First-principles data

Calculations on LiCNS in No. 160 with HSE06 yield a computed bandgap energy of 5.57 eV.
With SOGGA, we obtain for ordered AlP0.4As0.6 in No. 5 (remark: doubtful) a conduction-band effective mass of 0.31 m₀.
With TPSS, we obtain for NiCu6Zn in No. 123 (remark: doubtful: it includes the strain energy of another functional's geometry) a formation energy per atom of -0.03 eV per atom.
With GGA-PBEsol, we obtain for titanium digermanide (TiGe2) in No. 180 a volume of 15.5 Å³/atom. In experiments on TiGe2 (Fddd), the volume is 15.97 Å³/atom (diffraction).
With TPSS, we obtain for RhPt4Al5 in P4/m (remark: doubtful) a density of states within about 0.2 eV of the Fermi energy of 0.321 states/eV per atom.
With SCAN+rVV10, we obtain for diiron silicide (Fe2Si) in No. 164 (+2.25% shear strain between [0001] and [11-20]) (remark: doubtful) a density of states within about 0.2 eV of the Fermi energy of 0.270 states/eV per atom, an electron spin polarization in an energy window around E_F of 80.31 % and a maximum site-projected spin moment of 2.747 μ_B.
Calculations on HfTaGa in No. 129 with PET-OMat-S (machine-learned potential) yield a max. Γ phonon freq. (computed cell) of 213.5 1/cm.
Calculations on B3As2Sb in Imm2 (-1.2% biaxial strain in the (010) plane) with HSE06 yield a computed bandgap energy of 1.31 eV.
With r²SCAN, we obtain for In2CuAg in Pm (remark: doubtful) a ⟨v_F⟩ of 10.25 10⁵ m/s.
Calculations on Y3LuB4 in No. 8 (+0.8% biaxial strain in the (001) plane) with LDA yield a density of states within about 0.2 eV of the Fermi energy of 0.666 states/eV per atom.
Calculations on Zr3Nb3Ir2 in No. 155 with r²SCAN yield a D_calc of 10.62 g/cc, an avg. NN distance r_NN of 2.705 angstrom, a cell parameter a of 7.459 angstrom, a unit-cell parameter c of 9.117 angstrom and a mean bond length between the Zr site and its 14 nearest neighbours of 3.066 angstrom.
With GGA-PBEsol, we obtain for Sc2LaBiO6 in No. 9 a volume of 13.4 Å³/atom.
Calculations on hafnium(IV) oxide (HfO2) in No. 137 (+2% uniaxial strain along [110]) with LDA yield a computed bandgap energy of 4.40 eV. In the lab, unstrained HfO2 (monoclinic, P21/c) shows a band gap of 5.7 eV.
Calculations on Zr2As in No. 139 (at 16 GPa) with HSE06 (remark: without LO-TO splitting) yield a highest phonon wavenumber at q = 0 (without LO–TO splitting) of 303 1/cm.
With PET-OMAD-S+D3(BJ) (machine-learned potential), we obtain for Zr3SeS5 in No. 146 (+1% biaxial strain in the (0001) plane) a frequency of the lowest Γ-point optical mode (negative values denote imaginary frequencies) of 78.77 1/cm.
With r²SCAN, we obtain for Ba2SrNSb in No. 123 (on the lattice of Ba2SrNBi) (remark: without LO-TO splitting) a highest phonon wavenumber at q = 0 (without LO–TO splitting) of 138 1/cm.
Calculations on Sc2Ru4BCSi2 in No. 38 (on the lattice of Sc2Co4BCSi2) with GGA-PBEsol (remark: without LO-TO splitting) yield a highest phonon wavenumber at q = 0 (without LO–TO splitting) of 800 1/cm.
Calculations on Mg5ZnTe3Se3 in No. 146 with GGA-PBEsol yield a conduction-band effective mass of 0.18 m₀.
With LDA, we obtain for Na2CuAs in Cmcm (+2% uniaxial strain along [001]) a strain energy of 1.400 meV atom⁻¹ and a stress along the uniaxial loading direction (positive for tension) of 1.116 GPa.
With GGA-PBEsol, we obtain for Nb2MoPt in No. 225 a frequency of the lowest Γ-point optical mode (negative values denote imaginary frequencies) of 113.1 1/cm.
Calculations on ScRhZn4 in No. 216 (+1.2% uniaxial strain along [001]) with r²SCAN yield a strain energy of 1.380 meV atom⁻¹ and a stress along the uniaxial loading direction (positive for tension) of 2.551 GPa.
With rev-vdW-DF2, we obtain for AlAsSiS in No. 156 a formation energy per atom of -0.53 eV per atom.
Calculations on ScBiS3 in No. 161 (+1.6% uniaxial strain along [1-100]) with GGA-PBEsol yield a frequency of the lowest Γ-point optical mode (negative values denote imaginary frequencies) of 54.88 1/cm.
With optB88-vdW, we obtain for Pt3Se4TeS in No. 8 a max. Γ phonon freq. (computed cell) of 270.8 1/cm and an E_mix (ref. Pt3Se4Te2 and Pt3Se4S2, both C2/m) of 5.881 meV atom⁻¹.